First-principles data

Ru3Nb2Ge2 (R3m); r²SCAN; volume: 16 Å³ per atom
Ca4LiB3N6 (Im-3m); r²SCAN; volume: 13 Å³ per atom [experimental value: volume = 12.86 Å³/atom (diffraction)]
NaMg3InTe5 (P213); GGA-PBEsol; volume: 33 Å³ per atom
WNb3C4 (R-3m); r²SCAN+rVV10; volume: 11 Å³ per atom
GaAg4Pt4 (P-3m1); r²SCAN; volume: 17 Å³ per atom
Al17Au18TlS36 (P-3m1); B3LYP; volume: 21 Å³ per atom
Ca9Sb2Te6 (P-31m); r²SCAN+rVV10; volume: 34 Å³ per atom
Ir7Mg4Ge6 (Im-3m); r²SCAN; volume: 16 Å³ per atom
Ag2Ba3O4Br2 (I4/mmm); r²SCAN+rVV10; volume: 20 Å³ per atom
Cs8Mg32Sb3As21 (P4/mmm); r²SCAN; volume: 28 Å³ per atom
Sn11Pd12ZrLa12 (Amm2); r²SCAN; volume: 24 Å³ per atom
CrNb15C16 (Im-3m); r²SCAN; volume: 11 Å³ per atom
lanthanum trifluoride (P6_3/mmc); r²SCAN+D4; volume: 13 Å³ per atom [experimental value: volume = 13.70 Å³/atom (diffraction)]
clinoenstatite-type magnesium metagermanate; HSE; volume: 11 Å³ per atom [experimental value: volume = 10.88 Å³/atom (293 K, diffraction)]
V2Pd2K2OS7 (P2_1); r²SCAN+U+rVV10; volume: 24 Å³ per atom
Hf2LuB6 (R-3m); r²SCAN; volume: 10 Å³ per atom
Al7GaLa7TlO24 (R3); r²SCANh; volume: 11 Å³ per atom
Ru4BaCsAs4 (P4/mmm); r²SCAN; volume: 23 Å³ per atom
Sn6Mg2Na4B9N9Se16 (P3m1); r²SCAN+rVV10; volume: 19 Å³ per atom
Be2GeSiN4 (Pc); r²SCAN; volume: 9 Å³ per atom
Cu2IrRu (P-3m1); r²SCAN; volume: 13 Å³ per atom
RhAs (Pnma); r²SCAN+rVV10; volume: 15 Å³ per atom [experimental value: volume = 15.09 Å³/atom (diffraction)]
Ba4Zr4Al14Te (P2/m); GGA-PBEsol; volume: 27 Å³ per atom
ZrSbPS2 (R3m); r²SCAN+rVV10; volume: 24 Å³ per atom
Hf4Y4N9 (Immm); r²SCAN; volume: 14 Å³ per atom
RuPdTe4 (P2_1/c); r²SCAN+rVV10; volume: 23 Å³ per atom
Ru36La12Si23C (P-6m2); r²SCAN; volume: 17 Å³ per atom
MnCaSiO5 (C2/c); PBE0; volume: 11 Å³ per atom
Ca4Ni3Rh3Ga2 (R-3m); r²SCAN; volume: 17 Å³ per atom
Al3Hf3C (Fd-3m); r²SCAN; volume: 16 Å³ per atom
LaIr2Al9 (I41/amd); r²SCAN; volume: 17 Å³ per atom
(NH4)3NaSn4F12 (P1); r²SCAN; volume: 12 Å³ per atom